r2SCAN+rVV10 run on Sr2CaWO6 in I4/m finished: formation enthalpy = -3.10 eV atom⁻¹
r²SCAN run on D024 ZrPd3 in P63/mmc, no spin finished: formation enthalpy = -0.85 eV atom⁻¹ [expt.: ZrPd3 (P63/mmc): formation enthalpy = -337.6 kJ/mol (powder, direct synthesis calorimetry)]
r2SCAN+rVV10 run on Pb2Y2O7 in Fd-3m finished: formation enthalpy = -2.38 eV atom⁻¹
r²SCAN run on Li₃O₄Ru in P2/c finished: formation enthalpy = -1.81 eV atom⁻¹
PBE0 run on CaTi2F10 in C2/m finished: formation enthalpy = -3.70 eV atom⁻¹
r²SCAN run on AgBO₄Zn₂ in I4̄ finished: formation enthalpy = -1.54 eV atom⁻¹
r²SCAN run on B₃MnTi in Cmcm finished: formation enthalpy = -0.83 eV atom⁻¹
r²SCAN run on Al₂MgN₄Si in I4̄2m finished: formation enthalpy = -1.46 eV atom⁻¹
r2SCAN+rVV10 run on BaGaN in C2/m finished: formation enthalpy = -0.67 eV atom⁻¹
HSE06+D3 run on Cd5SeS4 in Cmc21 finished: formation enthalpy = -0.73 eV atom⁻¹
r2SCAN+rVV10 run on B19′ CuZr martensite finished: formation enthalpy = -0.13 eV atom⁻¹
r²SCAN run on SSb₄Sc₅ in I4/m finished: formation enthalpy = -1.28 eV atom⁻¹
r2SCAN+rVV10 run on MoTe₂ in P2₁/m finished: formation enthalpy = -0.29 eV atom⁻¹ [expt.: formation enthalpy = -84 kJ/mol (powder, 298.15 K, quoted from O'Hare and Hope)]
r2SCAN+rVV10 run on BiCsF₆ in R3̄ finished: formation enthalpy = -2.45 eV atom⁻¹
r²SCAN run on N₅Sc₆ in C2/m finished: formation enthalpy = -2.00 eV atom⁻¹
HSEsol run on FNbO₄Zr in Cc finished: formation enthalpy = -3.26 eV atom⁻¹
HSE06 run on KLaNaNbO₅ in P4/nmm finished: formation enthalpy = -2.78 eV atom⁻¹
PBEsol run on CoW in P6₃/mmc finished: formation enthalpy = -0.04 eV atom⁻¹
r²SCAN run on M′-type NdO₄Ta finished: formation enthalpy = -3.51 eV atom⁻¹
r²SCAN run on Mg5HgO6 in C2/m finished: formation enthalpy = -2.45 eV atom⁻¹
r2SCAN+rVV10 run on Ga₂Se₂SrTe₂ in Cccm finished: formation enthalpy = -1.03 eV atom⁻¹
r²SCAN run on C₂MoPu in Pnma finished: formation enthalpy = -0.28 eV atom⁻¹
r²SCAN run on AlCo₂Fe₂ in R3̄m finished: formation enthalpy = -0.28 eV atom⁻¹
r2SCAN+rVV10 run on As₂O₈Sr₃ in R3̄m finished: formation enthalpy = -2.58 eV atom⁻¹ [expt.: formation enthalpy = -800.7 kcal/mol (single crystal, 298 K)]